Computed values

crystal & space group & case & functional & remark & result & observed \\
\hline
HgZn3Se4 & P3m1 & Ag_Hg, site fraction 1/4 & r²SCANh & doubtful & calculated widest gap near the Fermi level 1.058 eV; net spin moment of the cell 0.000 μB; largest spin moment on one atom 0.000 μB & - \\
Ni2AgIn2 & P-3m1 & (11-20)-oriented surface, thickness t = 8.6 Å & HISS & - & calculated band gap 0.00 eV & - \\
InGaS2Se & Cm & (010)-oriented surface, thickness t = 7.6 Å & r²SCAN & - & ionization energy 6.47 eV & - \\
HfNiAl5 & P4/mmm & H_i[0], simulation box of 28 atoms & PBEsol+DMFT & - & largest lasting moment of a d shell in the paramagnet 0.021 μB; largest instantaneous moment of a d shell 0.941 μB & - \\
TaNb2Ru5 & Pbam & Ti_Ta, site fraction 1/4 & r²SCAN+SOC & doubtful: it includes the strain energy of another functional's geometry & substitution energy -0.46 eV & - \\
Al4PAs3 & P3m1 & (11-20)-oriented surface, thickness t = 7.9 Å & r²SCAN & - & surface energy 0.79 J/m2 & - \\
Mg2ZnCoF8 & P-1 & - & PBEsol & - & volume 11.3 Å³/atom & - \\
Au2Ga2Sn & P6_3/mmc & (0001)-oriented surface, thickness t = 12.8 Å & PBEsol & - & work function 4.21 eV & - \\
AuZn5 & P2_1/m & - & PET-MAD-S 1.6 (machine-learned potential) & doubtful & lowest optical phonon at the zone centre (negative if imaginary) 47.77 cm⁻¹ & - \\
MnSn4Te5 & I4 & (110)-oriented surface, thickness t = 6.9 Å & r²SCAN & not the ground state & net magnetic moment 0.50 μB/atom & - \\
In4Ga2PAs5 & C2 & Ti_In (next to 3 As and 1 P), site fraction 1/12 & PBEsol & doubtful: the moment doesn't fit the electron count, so bands are partly filled on this k-mesh & net spin moment of the cell 0.833 μB; largest spin moment on one atom 0.591 μB & - \\
disodium peroxide & C2/m & - & r²SCAN & - & volume 13.4 Å³/atom & NaO (P-62m): volume = 12.48 Å³/atom (diffraction) \\
In2AlSb3 & P1 & Si substituting for Sb (next to 3 Al, 1 In and 2 Sb), 1 in 18 & PBEsol & - & lattice constant a 4.302 Å; lattice constant b 4.293 Å; lattice constant c 8.484 Å; mean distance from the doped site to its 6 nearest neighbours 2.758 Å; change in volume per atom -1.117 % & - \\
Hf4C2AsTe & P-6m2 & Zr_Hf (site 1 of 2), site fraction 1/16 & LDA & - & density of states within about 0.4 eV of the Fermi level 0.342 states/eV per atom & - \\
La3In5 & Cmcm & Sn substituting for In (site 3 of 3), 1 in 20 & r²SCAN & - & substitution energy -0.47 eV & - \\
Rh2AgSe4 & I4_1/amd & Rh_i[0], relative to the pure elements, supercell of 28 atoms & r²SCAN & - & formation energy 0.94 eV & - \\
Ti3Ir2Zn3 & P-62m & Zn_i[0], simulation box of 24 atoms & r²SCAN & - & density of states within about 0.4 eV of the Fermi level 0.523 states/eV per atom & - \\
Ta2NiAl3 & P63/mmc & (10-10) surface, 8.8 Å film & r²SCAN & - & work function 4.19 eV & - \\
MgMo2Si2 & P4/mbm & (100)-oriented surface, thickness t = 6.6 Å & TM & doubtful: it includes the strain energy of another functional's geometry & surface energy 2.85 J/m2 & - \\
ZrNi3Zn2 & P-3m1 & - & AM05 & - & density of states within about 0.4 eV of the Fermi level 0.645 states/eV per atom & - \\
ScPtCu & I4mm & - & r²SCAN & - & density of states within about 0.2 eV of the Fermi level 0.494 states/eV per atom; mean Fermi velocity 4.649 10⁵ m/s & - \\
Ca3RhCu & Pmmn & (001)-oriented surface, thickness t = 12.9 Å & SOGGA & - & density of states within about 0.2 eV of the Fermi level 0.424 states/eV per atom & - \\
Pd5Te & Cmmm & - & MACE-MPA-0 (machine-learned potential) & - & lowest optical phonon at the zone centre (negative if imaginary) 42.21 cm⁻¹ & - \\
Co4PtNi2 & R3m & - & EV93 & - & net magnetic moment 1.24 μB/atom & - \\
Nb12Cu3Pb & Fm-3 & - & HSEsol & - & density of states within about 0.4 eV of the Fermi level 1.006 states/eV per atom & - \\
BaOsCoO6 & P312 & - & r²SCAN & - & net magnetic moment 0.11 μB/atom & - \\
NiAu4Cu5 & P4/mmm & (110)-oriented surface, thickness t = 7.9 Å & HSE06 & doubtful: it includes the strain energy of another functional's geometry & surface energy 1.25 J/m2 & - \\
YAlGe2O7 & C2 & - & HSE06 & - & lattice constant a 6.592 Å; lattice constant b 8.425 Å; lattice constant c 4.750 Å & - \\
NbSi4C5 & I-4m2 & C_Si[0] (site 2 of 2), simulation box of 50 atoms & r²SCAN & - & mean outward shift of the defect site's first shell of neighbours -0.262 Å; largest shift of a host atom 0.358 Å & - \\
Ag2Te2Se & P-1 & P substituting for Te, 1 in 14 & HSE06 & - & density of states within about 0.4 eV of the Fermi level 0.414 states/eV per atom & - \\
Mn3Rh2Se8 & C2/m & Co_Rh, site fraction 1/4 & r²SCAN & not the ground state & substitution energy 0.50 eV & - \\
PtPd2Te3Se3 & P3m1 & - & PBEsol & - & formation energy -0.37 eV/atom & - \\